Formula, Space group, System, Functional, Remark, Result, experimental value
BaHI, P4/nmm, -, LDA (VWN), -, directionally averaged hole effective mass (harmonic mean) 0.658 m_e, -
In3Ga2P5, R3m, +0.75% uniaxial strain along [11-20], DFT-PBEsol, -, V/N 23.3 Å³/atom, -
TiAl2BaO6, R32, -, DFT-PBEsol, -, directionally averaged hole effective mass (harmonic mean) 0.966 m_e, -
CaCu5-type Co5La, -, under uniaxial strain of +0.5% in the [1-100] direction, MACE-MPA-0 (machine-learned potential), -, "strain energy per atom 0.030 meV/atom; σ (uniaxial, tension positive) 0.132 GPa", -
Sn2Pb2S3Se, Cm, -, SevenNet-l3i5 (machine-learned potential), without LO-TO splitting, highest-frequency Γ mode without LO–TO splitting 215 cm-1, -
GeBiSb3S7, P3m1, at 0.5 GPa, r²SCAN+rVV10, -, V/N 23.6 Å³/atom, -
WMo2ReS8, P3m1, -, DFT-PBE, -, density of states within about 0.4 eV of the Fermi energy 0.255 states/eV per atom; electron spin polarization in an energy window around EF 8.41 %; largest on-site spin moment 0.188 μB, -
GaScY6N8, C2/m, under uniaxial strain of -3% in the [010] direction, DFT-PBEsol, -, distance from nitrogen to the furthest atom in its first coordination sphere 2.505 angstrom; average Poisson strain 0.814 %, -
Al2TiLa3O9, P4/mmm, under uniaxial strain of +2% in the [110] direction, DFT-PBE, -, V/N 11.7 Å³/atom, -
LiBiTi2O6, R3, -1.5% biaxial strain in the (0001) plane, DFT-PBE, -, directionally averaged hole effective mass (harmonic mean) 1.902 m_e, -
AlGaIn2O6, P-6m2, under uniaxial strain of -1.5% in the [11-20] direction, MACE-MPA-0 (machine-learned potential), -, V/N 11.6 Å³/atom, -
In2BAlN4, I-4, (001) plane strained biaxially by -2%, hybrid DFT (HSE06), -, "calculated direct gap Eg,dir 2.800 eV", -
LiLa2TaO6, P21/c, -2% biaxial strain in the (001) plane, PET-MAD-S 1.6 (machine-learned potential), -, strain energy per atom 5.193 meV/atom; direction-averaged in-plane stress σip (positive for tension) -3.406 GPa, -
CaFCl, F-43m, lattice parameters set to PbFCl values, HSE06@PBE, -, "calculated direct gap Eg,dir 7.605 eV", -
Zr2LaKO6, P4/mmm, -, DFT (LDA), -, CBM effective mass 0.57 m_e, -
Ge2SSe, Pmn21, "+2.4% biaxial strain in the (010) plane, other dimensions held", DFT (LDA), -, CBM effective mass 0.24 m_e, -
Al3InZn2O8, R-3m, -, PBE0@PBE, -, calculated band-gap energy 5.27 eV, -
WHfTe4, P3m1, at 6 GPa, optB86b-vdW, -, density of states within about 0.2 eV of the Fermi energy 0.377 states/eV per atom, -
In2Ga3P5, R3m, at 6 GPa, GFN1-xTB (tight binding), -, lowest zone-center optical phonon frequency (negative if imaginary) 25.04 cm-1, -
MoZrN2, P-6m2, at 7.5 GPa, DFT-PBEsol, -, a-axis lattice constant 2.955 angstrom; lattice constant c 5.522 angstrom; mass density 8.561 g/cm³; average nearest-neighbour interatomic distance 2.161 angstrom; shortest Mo–neighbor distance in the first coordination shell 2.126 angstrom; distance from molybdenum to the furthest atom in its first coordination sphere 2.126 angstrom, -
TiZrSr2O6, Fm-3m, under uniaxial strain of -2% in the [001] direction, MACE-MPA-0 (machine-learned potential), -, V/N 13.3 Å³/atom, -
PtSmSi3, I4mm, -, DFT-PBE, -, density of states within about 0.2 eV of the Fermi energy 1.772 states/eV per atom; electron spin polarization in an energy window around EF 83.52 %; largest on-site spin moment 5.391 μB, -
Sr2PbSnO6, Fm-3m, -, MACE-MPA-0 (machine-learned potential), -, V/N 14.8 Å³/atom, -
beta-gallium(III) oxide, -, -, DFT-PBE, -, a-axis lattice constant 12.46 angstrom; cell length b 3.083 angstrom; lattice constant c 5.878 angstrom; mass density 5.677 g/cm³; average nearest-neighbour interatomic distance 1.888 angstrom; angle between the a and c axes of the conventional cell 103.7 °, "a = 4.982, c = 13.433 Å (298 K, on the paper's own axes), density 5.95 g/cm³ (β)"
HgPbSe2, P3m1, -, DFT-PBEsol, -, directionally averaged hole effective mass (harmonic mean) 0.509 m_e, -
ilmenite silver antimonate, R-3, -, DFT (r2SCAN), -, mass density 6.681 g/cm³; average nearest-neighbour interatomic distance 2.071 angstrom; a-axis lattice constant 5.341 angstrom; lattice constant c 16.76 angstrom; ⟨d⟩ from the Ag site to its 6 NNs 2.536 angstrom, "a = 5.323, c = 16.698 Å (ilmenite, powder)"
Heusler SnMnNi2, Fm-3m, -, DFT (r2SCAN), -, density of states within about 0.2 eV of the Fermi energy 0.520 states/eV per atom; Fermi velocity averaged over the Fermi surface 5.694 10⁵ m/s; electron spin polarization in an energy window around EF -25.02 %; largest on-site spin moment 3.888 μB, -
NbTa3O10, Pm, at 10 GPa, DFT-PBE, -, directionally averaged hole effective mass (harmonic mean) 1.827 m_e, -
Al3PAs2, P3m1, -, revPBE, -, directionally averaged hole effective mass (harmonic mean) 0.281 m_e, -
Ge4S2SeTe, Pm, (001) plane strained biaxially by +2%, GW (G₀W₀@PBE), -, "calculated direct gap Eg,dir 1.163 eV", -
InGaAlN3, Cc, -, MACE-MPA-0 (machine-learned potential), -, longitudinal wave velocity of the polycrystalline aggregate 7.031 km s⁻¹; transverse elastic wave velocity in the polycrystal 3.922 km s⁻¹; Debye temperature from elastic constants 559.9 K, -
LiAlO2 (lithium aluminum oxide), P3m1, -, optB88-vdW, -, V/N 10.3 Å³/atom, LiAlO2 (P41212): volume 10.52 Å³/atom (diffraction)